Hg4Zn3Se2Te5 (R3m) | r²SCAN | formation energy -0.4 eV/atom
rhombohedral GaAl4N2As3 (R3m, rhombohedral), under biaxial strain of +1.5% in the (0001) plane | GGA-PBEsol | lowest optical phonon at the zone centre (negative if imaginary) 46.99 cm⁻¹
orthorhombic MnFe2Ge3 (Cmmm, orthorhombic) | HSE (remark: doubtful) | lowest optical phonon at the zone centre (negative if imaginary) 102.4 cm⁻¹
trigonal ordered ScIn0.5Ga0.5O3 (P-3m1, trigonal), -1% uniaxial strain parallel to [0001] | SG4 (remark: without LO-TO splitting) | highest zone-center phonon frequency 645 cm-1
Co3Cu (P4/mmm) | r2SCAN+SOC | density of states within about 0.2 eV of the Fermi level 0.659 states/eV per atom | largest spin moment on one atom 1.883 μB | largest orbital moment on one atom, in size 0.074 μB
rhombohedral TaNSe (R-3m, rhombohedral) | rev-vdW-DF2 | formation energy -1.0 eV/atom
monoclinic ordered Hf0.5Ti0.5SeTe (P2/m, monoclinic), -1% uniaxial strain parallel to [010] | PBEsol+DMFT | largest lasting moment of a d shell in the paramagnet 0.113 μB | largest instantaneous moment of a d shell 1.508 μB | mass enhancement of the quasiparticles 1.110
trigonal Al3Ga3P4As2 (P3m1, trigonal) | HSE | theoretical band gap 1.9 eV
tetragonal AlLaZnIn2 (I-4m2, tetragonal) | HISS+SOC | density of states within about 0.2 eV of the Fermi level 0.221 states/eV per atom
monoclinic Na2TiCrS4 (P2/m, monoclinic) | mBEEF (remark: doubtful: the cell isn't fully relaxed) | volume 18 Å³/atom
tetragonal Li2Pd3Zn (P4/mmm, tetragonal) | GGA-PBEsol | lowest optical phonon at the zone centre (negative if imaginary) 84.61 cm⁻¹
ScInN2 (P4/nmm) | LMBJ | mean electron effective mass 0.47 m_e
monoclinic Cd2MnI5Cl (Cm, monoclinic), +3% uniaxial strain parallel to [100] | DSH | theoretical band gap 3.9 eV
orthorhombic Hf2V2CN2 (Imm2, orthorhombic) | HSE | density of states within about 0.2 eV of the Fermi level 0.269 states/eV per atom
hexagonal CuSnO2 (P6_3/mmc, hexagonal) | GGA-PBEsol (remark: without LO-TO splitting) | highest zone-center phonon frequency 508 cm-1
tetragonal Ta4AlW5 (P4/mmm, tetragonal) | GGA-PBEsol | formation energy 0.0 eV/atom
orthorhombic Cs2SrI3Cl (Immm, orthorhombic) | r2SCAN+D4 (remark: doubtful) | hole mass (harmonic mean over directions) 1.851 m_e
trigonal KHf2N3 (P-3m1, trigonal) | GW (G₀W₀@PBE) | theoretical band gap 2.6 eV
tetragonal Ti3Ni (P4/mmm, tetragonal) | HSE | density of states within about 0.2 eV of the Fermi level 0.783 states/eV per atom | mean Fermi velocity 2.781 10⁵ m/s
RhGeO4 (Cmmm), +1% uniaxial strain along [010] | r²SCAN (remark: without LO-TO splitting) | highest zone-center phonon frequency 798 cm-1
monoclinic CuBO2 (C2/m, monoclinic) | r²SCAN | formation energy -1.7 eV/atom
rhombohedral ordered GaAs0.4Sb0.6 (R3m, rhombohedral) | MACE-MPA-0 (machine-learned potential) | formation energy -0.2 eV/atom
tetragonal PtAgCu (I4mm, tetragonal), constrained to the AuAgCu lattice | GGA-PBEsol | density of states within about 0.2 eV of the Fermi level 0.401 states/eV per atom | mean Fermi velocity 7.740 10⁵ m/s | Drude plasma energy (mean over directions) 6.660 eV | Drude plasma energy (in the basal plane) 7.018 eV | Drude plasma energy (along c) 5.878 eV | resistivity times mean free path, ρλ (mean over directions) 9.069 10⁻¹⁶ Ω m²
GaAl2N3 (Cmc21) | GGA-PBEsol | theoretical band gap 3.4 eV; vs lab value: GaAl2N3 (alloy, P63mc): band gap 4.87 eV (film, optical transmittance and reflectance)
cubic SrCu5 (F-43m, cubic) | PBEsol+D3(BJ) | formation energy 0.1 eV/atom
cubic MgSc3C (Pm-3m, cubic) | GGA-PBEsol | density of states within about 0.2 eV of the Fermi level 1.309 states/eV per atom | shear modulus (Hill average) 49.08 GPa | Young's modulus (Hill average) 124.3 GPa | elastic constant C11 133.9 GPa | elastic constant C12 66.15 GPa | elastic constant C44 62.93 GPa
tetragonal GaAl2P3 (I-4m2, tetragonal), +2.4% uniaxial strain parallel to [001] | SOGGA | volume 20 Å³/atom
trigonal MgTlO6Br (P312, trigonal) | WC | density of states within about 0.2 eV of the Fermi level 0.487 states/eV per atom
hexagonal YHfN (P-6m2, hexagonal) | HSE | theoretical band gap 0.0 eV
SrTbZn2Ga2 (P-3m1) | GGA-PBEsol | net magnetic moment 1.0 μB/atom
tetragonal Ga4SnBi2Se (I-42m, tetragonal), constrained to the Ga4SnSb2Se lattice | GGA-PBEsol | lowest optical phonon at the zone centre (negative if imaginary) 28.32 cm⁻¹
tetragonal Mg2MoPt3 (P4/mmm, tetragonal) | GGA-PBEsol | bulk modulus 174 GPa